Formula	Space group	Case	Theory	Remark	Result	experiment
ZnFeIr₂	Fm3̄m	-	DFT-PBEsol	-	min. optical phonon freq. at Γ (imag. as negative) 149.8 cm-1	-
SrGeSb₂O₈	C2/m	-	AM05	-	theoretical bandgap 1.75 eV	-
C8H12O4	P-1	at 6 GPa	r2SCAN+D3(BJ)	without LO-TO splitting	maximum zone-center phonon frequency (no LO-TO splitting) 3611 cm-1	-
PrMnSi	P4/nmm	-	r2SCAN-L	4f moments left out	density of states N(E) averaged over approximately E_F ± 0.2 eV 0.772 states/eV per atom; spin polarization P close to the Fermi level -73.80 %; maximum local spin moment 2.025 μB	PrMnSi (Pmmn): ordered moment 2.86 μB (for Mn, 2 K, neutron powder diffraction)
Ba2InO3Br	P4/nmm	-	optB88-vdW	-	conduction-band effective mass 0.33 m₀	-
W₂TiSe₆	P6̄m2	-	DFT-r2SCAN	doubtful: it includes the strain energy of another functional's geometry	enthalpy of formation -0.77 eV/atom	-
WCu₂Zn	P4/mmm	-	RPA@r2SCAN	doubtful: it includes the strain energy of another functional's geometry	enthalpy of formation 0.14 eV/atom	-
gamma-Cu3Sn	Fm-3m	at 16 GPa	AM05	-	mean atomic volume 12.6 Å^3/atom	Cu3Sn (Cmcm) at ambient pressure: volume 14.29 Å³/atom (293 K, diffraction)
Sn₂SeTe	-	two-dimensional structure	DFT-PBEsol	-	E_vac − E_CBM 3.56 eV	-
Sc₃Co₂Zn	P4/mmm	-	DFT-r2SCAN	-	enthalpy of formation -0.38 eV/atom	-
RbIrPO₆	P312	-	DFT-HSE06	-	theoretical bandgap 0.00 eV	-
Nb₃SnC	Cmcm	-	PET-OMat-S (machine-learned potential)	-	enthalpy of formation -0.38 eV/atom	-
NaPrRuH₆	P4/nmm	-	DFT-PBEsol	-	enthalpy of formation -0.48 eV/atom	-
C₁₈H₁₀Cl₂N₂O₄	P2₁/c	-	optB86b-vdW	doubtful: it includes the strain energy of another functional's geometry	enthalpy of formation -0.20 eV/atom	-
SnZn₃	Pm3̄m	-	OFR2	-	enthalpy of formation 0.18 eV/atom	-
VFe₂Pd₆	Fmmm	-2% uniaxial strain along [001]	PET-OMat-S (machine-learned potential)	-	energy difference ΔE with respect to the unstrained lattice 1.969 meV atom⁻¹; axial stress under uniaxial loading (tensile positive) -2.157 GPa	-
NiNa2Mn2O6	R3	on the lattice of NiAg2Mn2O6	DFT-HSE06	-	theoretical bandgap 3.27 eV	-
MgAg₂GeSe₄	Fmm2	-	DFT-PBEsol	-	mean atomic volume 25.3 Å^3/atom	-
CdPb4SeTe4	Imm2	-	SevenNet-l3i5 (machine-learned potential)	-	min. optical phonon freq. at Γ (imag. as negative) 18.73 cm-1	-
Zr2WSi2	P4/mbm	-	PET-MAD-S 1.6 (machine-learned potential)	-	mean atomic volume 16.9 Å^3/atom	-
Rh₃Ni₇	C2/m	-	MACE-MPA-0 (machine-learned potential)	-	bulk modulus B 213 GPa	-
ZrTeS4	P2/m	-	DFT (LDA)	doubtful	conduction-band effective mass 0.26 m₀	-
AgSn₂Sb	P4/mmm	-	DFT-PBEsol	-	cell length a 4.138 Å; length of lattice vector c 5.953 Å; density ρ 7.608 g/cc; average nearest-neighbor distance 2.926 Å	-
SnPb₇Se₄Te₄	Pm	-0.8% biaxial strain in the (010) plane	rev-vdW-DF2	-	energy difference ΔE with respect to the unstrained lattice 1.122 meV atom⁻¹; average in-plane normal stress (+ tensile, − compressive) -0.703 GPa	-
Fe₆GaAl	P4/mmm	-	PBEsol+DMFT	-	maximum dynamically screened moment of a d shell in the paramagnetic state 1.767 μB; max. d-shell μ_inst 2.315 μB	-
Cu₂Ga₃Sn	Cmmm	-	DFT-r2SCAN	-	enthalpy of formation 0.19 eV/atom	-
Zr₅N₄	R3̄m	-	PET-OMat-S (machine-learned potential)	-	mean atomic volume 13.5 Å^3/atom	-
LaNiO₆I	P312	-	HISS	-	modulus of rigidity (Hill average) 59.24 GPa; polycrystalline Young's modulus (Hill) 156.1 GPa; C11 239.2 GPa; C12 118.1 GPa; C13 96.71 GPa; C33 193.2 GPa	-
orthorhombic calcium zirconate	-	-	CAM-B3LYP	-	lowest photon energy hν with α ≥ 10 μm⁻¹ 9.133 eV; reflectance (589 nm) 8.255 %; real part of the complex refractive index at 589 nm 1.806; extinction coefficient κ (λ = 589 nm) 0.000; real part of the complex refractive index at 193 nm 1.980; extinction coefficient κ (λ = 193 nm) 0.000	refractive index 2.05 (orthorhombic perovskite, at 589 nm, least principal value)
C₁₄H₁₈Br₂At₂N₂	P1̄	-	DFT-r2SCAN	doubtful	conduction-band effective mass 4.27 m₀	-
CsLi2Br3	P-4m2	-	SevenNet-0 (machine-learned potential)	-	mean atomic volume 31.4 Å^3/atom	-
Tl₃AsS₃	R3m	+0.8% biaxial strain in the (0001) plane	DFT (LDA)	-	mean atomic volume 24.4 Å^3/atom	unstrained Tl3AsS3 (R3m): volume 26.41 Å³/atom (diffraction)